With r2SCAN meta-GGA, we obtain for Sr2HfFeO6 (Fm-3m, cubic) ((001) biaxial strain, ε = -1.6%) a density of 7.101 g/cm³, a mean nearest-neighbour distance of 2.052 Å, a shortest bond length from Fe to its first coordination sphere of 1.844 Å, a distance from Fe to its farthest first-shell neighbor of 1.915 Å and an out-of-plane strain ε_⊥ for the (001) orientation of 1.229 %. Calculations on CdGa2O4 (Cc, monoclinic) with DFT (PBEsol) yield a density of 5.646 g/cm³, a mean nearest-neighbour distance of 1.892 Å, a lattice constant a of 5.277 Å, a b of 8.455 Å, a lattice constant c of 8.328 Å and a β (conventional cell) of 90.18 °. As measured, CdGa2O4 (spinel, Fd-3m) has a density of 6.62 g/cm³ (X-ray density). With DFT-LDA, we obtain for La2ScYO6 (P4/mmm, tetragonal) a density of 6.079 g/cm³, a mean nearest-neighbour distance of 2.188 Å, a lattice constant a of 4.116 Å, a lattice constant c of 8.184 Å and an Y-site bond length averaged over the 6 nearest neighbours of 2.082 Å. With DFT (PBE), we obtain for In3AsSb2 (P3m1, trigonal) a density of 5.366 g/cm³, a mean nearest-neighbour distance of 2.775 Å, a lattice constant a of 4.579 Å, a lattice constant c of 22.60 Å and an In-site bond length averaged over the 4 nearest neighbours of 2.812 Å. With DFT (PBEsol), we obtain for MnFePtPd5 (Pmmm, orthorhombic) a density of 12.28 g/cm³, a mean nearest-neighbour distance of 2.699 Å, a lattice constant a of 3.850 Å, a b of 5.424 Å, a lattice constant c of 5.425 Å and a Pd-site bond length averaged over the 12 nearest neighbours of 2.716 Å. With PBE+D3(BJ), we obtain for W3TiS2Se6 (Pm, monoclinic) a density of 8.071 g/cm³, a mean nearest-neighbour distance of 2.468 Å, a lattice constant a of 5.710 Å, a b of 3.275 Å, a lattice constant c of 12.51 Å and a β (conventional cell) of 90.02 °. With DFT (PBE), we obtain for TaV2MoSe6 (R3) (remark: doubtful) a density of 6.932 g/cm³, a mean nearest-neighbour distance of 2.551 Å, a lattice constant a of 6.337 Å, a lattice constant c of 17.62 Å and a Se-site bond length averaged over the 4 nearest neighbours of 2.580 Å. With DFT (PBE), we obtain for CuO (P6_3mc, hexagonal) a density of 5.700 g/cm³, a mean nearest-neighbour distance of 1.954 Å, a lattice constant a of 3.184 Å, a lattice constant c of 15.84 Å and a Cu-site bond length averaged over the 4 nearest neighbours of 1.960 Å. Measurements on CuO (tenorite, C2/c) find a density of 6.5 g/cm³ (mineral specific gravity). With DFT (PBE), we obtain for CsSnBrCl2 (P4/mmm) a density of 3.577 g/cm³, a mean nearest-neighbour distance of 3.070 Å, a lattice constant a of 5.611 Å, a lattice constant c of 5.935 Å and a Sn-site bond length averaged over the 6 nearest neighbours of 2.859 Å. Calculations on HfZrSi2O8 (Pmm2, orthorhombic) with DFT (PBEsol) yield a density of 5.617 g/cm³, a mean nearest-neighbour distance of 1.860 Å, a lattice constant a of 3.628 Å, a b of 5.968 Å, a lattice constant c of 6.198 Å and a Si-site bond length averaged over the 4 nearest neighbours of 1.808 Å. Calculations on zinc-blende MgSe (F-43m, cubic) with r2SCAN meta-GGA yield a density of 3.275 g/cm³, a mean nearest-neighbour distance of 2.572 Å, a lattice constant a of 5.939 Å and a Mg-site bond length averaged over the 4 nearest neighbours of 2.572 Å. When MgSe (rock salt, Fm-3m) is measured, the density is 4.21 g/cm³. Calculations on La3TiAl2O9 (Cmmm, orthorhombic) with DFT (PBEsol) yield a density of 6.570 g/cm³, a mean nearest-neighbour distance of 2.036 Å, a lattice constant a of 5.396 Å, a b of 16.19 Å, a lattice constant c of 3.833 Å and a Ti-site bond length averaged over the 6 nearest neighbours of 1.955 Å. Calculations on Hg3Bi2 (Pn-3m, cubic) with DFT (PBEsol) yield a density of 10.13 g/cm³, a mean nearest-neighbour distance of 3.006 Å, a lattice constant a of 6.941 Å and a Hg-site bond length averaged over the 4 nearest neighbours of 3.006 Å. With PBE+D3(BJ), we obtain for TaReS4 (P-6m2, hexagonal) a density of 7.649 g/cm³, a mean nearest-neighbour distance of 2.425 Å, a lattice constant a of 3.265 Å, a lattice constant c of 11.65 Å and a Re-site bond length averaged over the 6 nearest neighbours of 2.393 Å. With DFT (PBE), we obtain for CsNaCd8P6 (Pmmm, orthorhombic) a density of 4.978 g/cm³, a mean nearest-neighbour distance of 2.804 Å, a lattice constant a of 4.448 Å, a b of 8.898 Å, a lattice constant c of 10.46 Å and an average distance from the P site to the atoms in its nearest-neighbour shell of 2.735 Å. Calculations on VPd2Te4Se2 (P3m1) with PBE+D3(BJ) yield a density of 7.604 g/cm³, a mean nearest-neighbour distance of 2.636 Å, a lattice constant a of 3.853 Å, a lattice constant c of 15.83 Å and a V-site bond length averaged over the 6 nearest neighbours of 2.723 Å. With DFT-LDA, we obtain for α-ZrSi (Pnma) a density of 5.855 g/cm³, a mean nearest-neighbour distance of 2.570 Å, a lattice constant a of 6.895 Å, a b of 3.745 Å, a lattice constant c of 5.242 Å and a Zr-site bond length averaged over the 7 nearest neighbours of 2.748 Å. As measured, it has a density of 5.56 g/cm³ (B27 orthorhombic) and a = 6.993, b = 3.784, c = 5.3 Å (powder, Debye-Scherrer XRD, on the paper's own axes). Calculations on T′-phase La2CuO4 with DFT (PBEsol) yield a density of 6.865 g/cm³, a mean nearest-neighbour distance of 2.194 Å, a lattice constant a of 3.962 Å, a lattice constant c of 12.49 Å and a La-site bond length averaged over the 4 nearest neighbours of 2.353 Å. As measured, La2CuO4 (I4/mmm) has a = 3.778, c = 13.093 Å (tetragonal K2NiF4 type). As measured, La2CuO4 (Cmce) has a density of 7.03 g/cm³ (single crystal, annealed in N2). Calculations on Li2LuInI6 (Fm-3m, cubic) with DFT (PBE) yield a density of 3.619 g/cm³, a mean nearest-neighbour distance of 3.287 Å, a lattice constant a of 12.50 Å and a Lu-site bond length averaged over the 6 nearest neighbours of 2.962 Å. Calculations on InGaAsBi (Pmm2) with DFT (PBE) yield a density of 6.180 g/cm³, a mean nearest-neighbour distance of 2.660 Å, a lattice constant a of 4.404 Å, a b of 4.479 Å, a lattice constant c of 6.381 Å and a Bi-site bond length averaged over the 4 nearest neighbours of 2.830 Å. With DFT (PBEsol), we obtain for PbZnSSe (R3m, rhombohedral) a density of 7.293 g/cm³, a mean nearest-neighbour distance of 2.660 Å, a lattice constant a of 3.884 Å, a lattice constant c of 20.05 Å and a Zn-site bond length averaged over the 6 nearest neighbours of 2.639 Å. Calculations on Sr2NiVO6 (P4/mmm, tetragonal) with DFT (PBEsol) yield a density of 5.786 g/cm³, a mean nearest-neighbour distance of 2.020 Å, a lattice constant a of 3.838 Å, a lattice constant c of 7.421 Å and a Ni-site bond length averaged over the 6 nearest neighbours of 1.909 Å. With DFT (PBE), we obtain for CdZnO2 (P3m1) a density of 5.981 g/cm³, a mean nearest-neighbour distance of 2.047 Å, a lattice constant a of 3.436 Å, a lattice constant c of 5.696 Å and a minimum Cd–neighbor distance d_min of 2.186 Å. Calculations on ZrHfO4 (Pmc2_1, orthorhombic) with DFT (PBE) yield a density of 7.690 g/cm³, a mean nearest-neighbour distance of 2.096 Å, a lattice constant a of 3.445 Å, a b of 5.431 Å, a lattice constant c of 7.703 Å and a Hf-site bond length averaged over the 7 nearest neighbours of 2.154 Å.